crystal & symmetry & system & functional & volume [Å³ per atom] & observed \\
\hline
WTa3C4 & #166 & uniaxial strain ∥ [0001]: -2% & PBEsol & 10.7 & - \\
Lu3Sb5O12 & #217 & - & MACE-MPA-0 (machine-learned potential) & 15.6 & - \\
NiAs-type chromium antimonide & - & - & PBEsol & 19.3 & volume 19.88 Å³/atom (diffraction) \\
BiPbSbTe4 & #119 & under an applied pressure of 1 GPa & r²SCAN & 35.1 & - \\
GeScGaSe4 & #119 & - & PET-OMat-S (machine-learned potential) & 23.3 & - \\
RuTaN2 & #187 & - & PET-OMat-S (machine-learned potential) & 10.7 & - \\
Sn3Ti2S10 & #12 & uniaxial strain ∥ [010]: +1.5% & PET-MAD-S 1.6+D3(BJ) (machine-learned potential) & 21.7 & - \\
wurtzite BeTe & P63mc & - & WC & 22.2 & - \\
Ti4SiN3 & #194 & - & PBEsol & 10.7 & - \\
marcasite-type ruthenium diarsenide & - & uniaxial strain ∥ [010]: +1.5% & r²SCAN & 17.0 & unstrained RuAs2 (Pnnm): volume 16.61 Å³/atom (diffraction) \\
CoFe3B4 & #6 & - & PET-OMat-S (machine-learned potential) & 7.9 & - \\
MoVC2 & #123 & - & PET-OMAD-S (machine-learned potential) & 9.5 & - \\
otavite (CdCO3) & R-3c & -0.75% biaxial strain in the (10-10) plane & r²SCAN & 11.5 & unstrained CdCO3 (R-3c): volume 11.39 Å³/atom (diffraction) \\
Ta2W3N5 & P-6m2 & +1.6% biaxial strain in the (0001) plane & PBE & 10.8 & - \\
gallium phosphide & #166 & under biaxial strain of +1.5% in the (0001) plane & LDA & 20.6 & unstrained GaP (F-43m): volume 20.24 Å³/atom (diffraction) \\
Ir3MnNd2Si4 & #115 & - & PBE & 17.1 & - \\
Sr2CuCBr & #123 & - & PBE & 23.5 & - \\
Ni8PtFe3 & #47 & under biaxial strain of -1.5% in the (100) plane & PBEsol & 10.9 & - \\
Sn2NbS6 & #164 & under an applied pressure of 4 GPa & rVV10 & 20.6 & - \\
gallium(II) sulfide & #160 & - & PET-MAD-S 1.6+D3(BJ) (machine-learned potential) & 21.3 & GaS (P63/mmc): volume 21.57 Å³/atom (diffraction) \\
Al6Au4Rb & #187 & - & PBEsol & 18.4 & - \\
Mn3Co6Al2Sb & P-3m1 & - & PBE & 12.2 & - \\
Cu4MgS5 & #82 & - & PET-MAD-S 1.6 (machine-learned potential) & 18.2 & - \\
Ni2Co3Si10 & #12 & - & PET-OMat-S (machine-learned potential) & 12.9 & - \\